Computed values

Pb$_2$Mg$_3$S$_4$Se (Imm2, orthorhombic) / GGA-PBE / volume: 29 Å³ per atom
In$_5$AlAs$_6$ (indium aluminum arsenide) (Cm, monoclinic) / r²SCAN / volume: 27 Å³ per atom
ordered Al$_{0.5}$Ga$_{0.5}$P$_{0.75}$As$_{0.25}$ (Pm, monoclinic), under 1.5 GPa / GGA-PBEsol / volume: 21 Å³ per atom
HfCo5NiGe6 (Cmm2), +0.75% uniaxial strain along [100] / GGA-PBEsol / volume: 13 Å³ per atom
ordered Hf$_{0.25}$Zr$_{0.25}$Ti$_{0.5}$O$_2$ (C222, orthorhombic), +1.6% axial strain in the [001] direction / MACE-MPA-0 (machine-learned potential) / volume: 13 Å³ per atom
BiNbBr$_8$ (bismuth niobium bromide) (C2/m, monoclinic) / PET-OMat-S+D3(BJ) (machine-learned potential) / volume: 33 Å³ per atom
MoSeS (P-3m1, trigonal), -0.5% axial strain in the [11-20] direction / rev-vdW-DF2 / volume: 19 Å³ per atom
Al$_2$Pt intermetallic (I4/mcm, tetragonal) / EAM (force field) (remark: doubtful: it relaxed to a cell whose proportions differ from the given one's by over 8%) / volume: 17 Å³ per atom [expt.: Al2Pt (Fm-3m): volume 17.20 Å³/atom (diffraction)]
TiNb$_2$N$_3$ (titanium niobium nitride) (C2/m, monoclinic), (001) in-plane biaxial strain of -2.4% / PET-OMat-S (machine-learned potential) / volume: 10 Å³ per atom
Cr2CN (P4/mmm) / GGA-PBE / volume: 9 Å³ per atom
Sn4Ge3 (C2/m) / DFT-LDA / volume: 24 Å³ per atom
cubic TiO$_2$ (Fm-3m, cubic) / PBE+rVV10L / volume: 9 Å³ per atom [expt.: TiO2 (P42/mnm): volume 10.39 Å³/atom (300 K, diffraction)]
W4Se7Te (Pm), -1.6% biaxial strain in the (001) plane / PBE+D3(BJ) / volume: 20 Å³ per atom
Cs$_2$ZrCl$_3$Br$_3$ (R3m, rhombohedral), under 3 GPa / r²SCAN / volume: 30 Å³ per atom
spinel CdGa2O4 (Fd-3m), -0.5% biaxial strain in the (001) plane / GFN1-xTB (tight binding) / volume: 12 Å³ per atom
CsCl-type CsH (Pm-3m, cubic) / GGA-PBE / volume: 29 Å³ per atom [expt.: CsH (Fm-3m): volume 32.40 Å³/atom (diffraction)]